First-principles data

Calculations on Sn5SiGe4 [Cm] with SevenNet-0 (machine-learned potential) yield a mean atomic volume of 29.4 A^3/atom.
Calculations on MgAu2AgAl2 [#164] with DFT (r2SCAN) yield a mean atomic volume of 16.7 A^3/atom.
Calculations on Pt6CoAl2 [#69] with PET-OMat-S (machine-learned potential) yield a mean atomic volume of 14.6 A^3/atom.
Calculations on orthorhombic Cu2GeSe3 with PET-MAD-S 1.6 (machine-learned potential) yield a mean atomic volume of 21.6 A^3/atom. Experimentally, Cu2GeSe3 (Cc) has a volume of 21.48 Å³/atom (293 K, diffraction).
With SevenNet-0 (machine-learned potential), we obtain for ordered MgSe0.5Te0.5 [#123] a mean atomic volume of 23.9 A^3/atom.
Calculations on BaRuO3 [P63mc] with MACE-MPA-0 (machine-learned potential) yield a mean atomic volume of 15.4 A^3/atom. As measured, BaRuO3 (R-3m) has a volume of 13.78 Å³/atom (diffraction).
Calculations on PbGe4Se2Te3 [Cm] with DFT (PBEsol) yield a mean atomic volume of 25.6 A^3/atom.
With PET-OMat-S (machine-learned potential), we obtain for Mg4RhNi [#123] a mean atomic volume of 17.0 A^3/atom.
With DFT (r2SCAN), we obtain for Cs2Rb2HgBi2 [#166] a mean atomic volume of 55.3 A^3/atom.
Calculations on eta-UO3 with DFT (r2SCAN) yield a mean atomic volume of 13.5 A^3/atom. Experimentally, UO3 (Pm-3m) has a volume of 18.06 Å³/atom (diffraction).
Calculations on Y4Ni6TlInGe8 [#121] with DFT (r2SCAN) yield a mean atomic volume of 17.3 A^3/atom.
With PET-OMat-S (machine-learned potential), we obtain for CuRhCo12Pd2 [#44] a mean atomic volume of 11.8 A^3/atom.
Calculations on Tl2VClF5 [#107] with DFT (r2SCAN) yield a mean atomic volume of 18.7 A^3/atom.
Calculations on ZrRhPdAl [#119] with DFT (PBEsol) yield a mean atomic volume of 15.7 A^3/atom.
Calculations on TiV3ZnAlC2 [#8] with DFT (PBEsol) yield a mean atomic volume of 12.0 A^3/atom.
With PET-OMAD-S+D3(BJ) (machine-learned potential), we obtain for InAl3Sb4 [R3m] a mean atomic volume of 29.4 A^3/atom.
Calculations on RbAuSeS2 [#15] with DFT (PBEsol) yield a mean atomic volume of 26.9 A^3/atom.
With PET-OMAD-S (machine-learned potential), we obtain for LaYC4 [P4/nmm] a mean atomic volume of 15.1 A^3/atom.
Calculations on ordered Cd0.25Hg0.75Se [#215] with DFT (r2SCAN) yield a mean atomic volume of 29.5 A^3/atom.
Calculations on WPtNi [I4mm] with DFT (PBEsol) yield a mean atomic volume of 13.6 A^3/atom.
Calculations on orthorhombic GeS with DFT (LDA) yield a mean atomic volume of 19.1 A^3/atom. As measured, it has a volume of 20.48 Å³/atom (diffraction).
Calculations on Ru3Pt2Ni [#8] with DFT (PBEsol) yield a mean atomic volume of 13.5 A^3/atom.
Calculations on Ni5InSn2 [Cmmm] with PET-OMat-S (machine-learned potential) yield a mean atomic volume of 14.4 A^3/atom.
Calculations on Cu4Al4Te3SeS4 [P1] with DFT (r2SCAN) yield a mean atomic volume of 21.9 A^3/atom.
With DFT (r2SCAN), we obtain for Sc4AgZn2Al [#166] a mean atomic volume of 19.1 A^3/atom.
With PET-OMat-S (machine-learned potential), we obtain for MoAl3Cu2 [#44] a mean atomic volume of 14.1 A^3/atom.
Calculations on FeTlO3 [#148] with DFT (PBEsol) (remark: not the ground state) yield a mean atomic volume of 13.8 A^3/atom. Experimentally, FeTlO3 (Pnma) has a volume of 11.28 Å³/atom (diffraction).
With PET-OMAD-S (machine-learned potential), we obtain for La3Sb [#221] a mean atomic volume of 29.7 A^3/atom.
With DFT (r2SCAN), we obtain for InCuHfSeS2 [#11] a mean atomic volume of 22.9 A^3/atom.
Calculations on MnCo4Ni2 [#8] with DFT (PBEsol) yield a mean atomic volume of 10.3 A^3/atom.
Calculations on Sc5S6 [#12] with PET-OMat-S (machine-learned potential) yield a mean atomic volume of 19.1 A^3/atom.
Calculations on TaNbW4 [P-1] with DFT (PBEsol) yield a mean atomic volume of 16.2 A^3/atom.